RuAl2 [I4/mmm], tantalum atom occupying a ruthenium lattice site, 1 in 9 | r2SCAN+rVV10 (remark: doubtful: the moment doesn't fit the electron count, so bands are partly filled on this k-mesh) | net spin magnetisation per cell: 2.703 μ_B | max. atomic spin moment ms: 0.992 μ_B
Ti4MoBi [C2/m], (010) facet, 5.1 Å film | HSE06 | density of states N(E) averaged over approximately EF ± 0.2 eV: 0.643 states/eV per atom
Y2PbTe4 [P-1], neutral vacant tellurium site (5-fold site), 35-atom cell, from the pure elements | r2SCAN (remark: doubtful: it includes the strain energy of another functional's geometry) | formation enthalpy: 3.07 eV
Ba2Bi [I4/mmm] | PET-OMat-S (machine-learned potential) | V/N: 46.4 Å^3/atom
ZrCu2Ga [Fm-3m], silicon atom occupying a gallium lattice site, 1 in 8 | r2SCAN | cell length a: 6.172 angstrom | average bond length at the dopant site (8 nearest neighbors): 2.642 angstrom | change in average atomic volume: -0.436 %
WMo5C3 [Cm], neutral vacant molybdenum site (site 4 of 5), 36-atom cell | r2SCAN | average outward displacement of the defect's nearest neighbors: -0.048 angstrom | greatest distance moved by any host atom: 0.076 angstrom
La4GaSb [C2/c], neutral vacant gallium site, 24-atom cell | r2SCAN+D4 | density of states N(E) averaged over approximately EF ± 0.4 eV: 1.080 states/eV per atom
RhPt3Zn4 [P4/mmm], palladium atom occupying a platinum lattice site (site 2 of 3), 16.7% Pd | HSE06 | density of states N(E) averaged over approximately EF ± 0.4 eV: 0.163 states/eV per atom
Sc8Ru2ZnCu [I4/mmm] | r2SCAN | E_f: -0.35 eV per atom
wolframite-type NiMoO4 [P2/c], Zn substituting for Ni, 1 in 4 | r2SCAN (remark: not the ground state) | cell length a: 4.598 angstrom | b lattice parameter: 5.680 angstrom | c-axis lattice parameter: 4.863 angstrom | average bond length at the dopant site (6 nearest neighbors): 2.084 angstrom | change in average atomic volume: 0.937 %
MnHfF6 [Fm-3m], neutral Mn-on-Hf antisite, 32-atom cell, from the pure elements | PBEsol | formation enthalpy: 7.12 eV
Mn2FePtNi8 [Cm] | HSE06 | density of states N(E) averaged over approximately EF ± 0.4 eV: 0.212 states/eV per atom | spin polarization around the Fermi energy: 1.13 % | max. atomic spin moment ms: 3.963 μ_B
TaSn3S4Se4 [P2/m], iodine atom occupying a selenium lattice site (next to 3 Sn), 1 in 8 | rVV10 | density of states N(E) averaged over approximately EF ± 0.4 eV: 0.282 states/eV per atom
Mg2FeGa3 [P63/mmc], (10-10) facet, 4.5 Å film | HSE06 (remark: doubtful) | E_vac − EF: 3.98 eV
ThCrS3 [Pnma] | PBEsol (remark: not the ground state) | density of states N(E) averaged over approximately EF ± 0.4 eV: 0.510 states/eV per atom | spin polarization around the Fermi energy: -16.54 % | max. atomic spin moment ms: 2.135 μ_B
HfSn2SiO8 [Immm] | HSE03 | theoretical band gap: 3.76 eV
ErCo2Si2 [I4/mmm] | PBEsol | cell length a: 3.808 angstrom | c-axis lattice parameter: 9.717 angstrom [measured: a = 3.874, c = 9.704 Å (295 K, diffraction)]
Ca2PdAu, slab model of the (110) surface, about 10 Å thick, with Ba for the outermost Ca | PBEsol | density of states N(E) averaged over approximately EF ± 0.2 eV: 0.609 states/eV per atom
ScIn4N5 [I4/m], (100) facet, 14.6 Å film | HSE06 | theoretical smallest valence-to-conduction band gap at the same k-point: 1.441 eV
YCo2P2 [P4/nmm] | SevenNet-0 (machine-learned potential) | V/N: 14.0 Å^3/atom
Ba3MgLa3Se8 [R-3m], neutral lanthanum on the barium site, 30-atom cell, from the pure elements | r2SCAN+SOC (remark: doubtful: it includes the strain energy of another functional's geometry) | formation enthalpy: 0.40 eV
ScInTe3 [Cc], bismuth atom occupying a tellurium lattice site (next to 1 In and 2 Sc), 1 in 18 | LDA (remark: doubtful: it includes the strain energy of another functional's geometry) | ΔE_sub: 1.55 eV
Mn3N2 [R-3c], (0001) facet, 6.8 Å film | PBEsol | density of states N(E) averaged over approximately EF ± 0.2 eV: 0.618 states/eV per atom | spin polarization around the Fermi energy: 3.62 %
Cd6SSe2Te3 [C222] | HSE06 | theoretical widest DOS gap near the Fermi level EF: 1.331 eV | theoretical gap between the highest occupied and lowest unoccupied levels: 1.331 eV
Ta3Nb2Fe [Cmmm], (100) surface, 9.0 Å film | HSEsol | theoretical band gap: 0.00 eV
As4SO3 [P1] | rVV10 | K0: 26 GPa
Ti2Co [Fd-3m], Bi substituting for Ti (6-fold site), 1 in 16 | PBEsol | density of states N(E) averaged over approximately EF ± 0.4 eV: 1.128 states/eV per atom
BaSrIn, slab model of the (110) surface, about 14 Å thick, with La for the outermost Ba | TASK | E_vac − EF: 2.60 eV
Zr4PtCu [P4/mmm], (110) surface, 4.6 Å film | HSE06 | E_vac − EF: 3.82 eV
InGa2Te3 [Cm], sheet, 2 layers | HSE06+D3(BJ) | ionization energy: 5.34 eV
La8P3Se5 [R-3m], neutral P-on-Se antisite (site 3 of 3), 32-atom cell, from the pure elements | HSE06 (remark: doubtful: it includes the strain energy of another functional's geometry) | formation enthalpy: 0.87 eV
Cs2PoI6 [Fm-3m] | DD-r2SCANH | theoretical widest DOS gap near the Fermi level EF: 3.008 eV | theoretical gap between the highest occupied and lowest unoccupied levels: 3.008 eV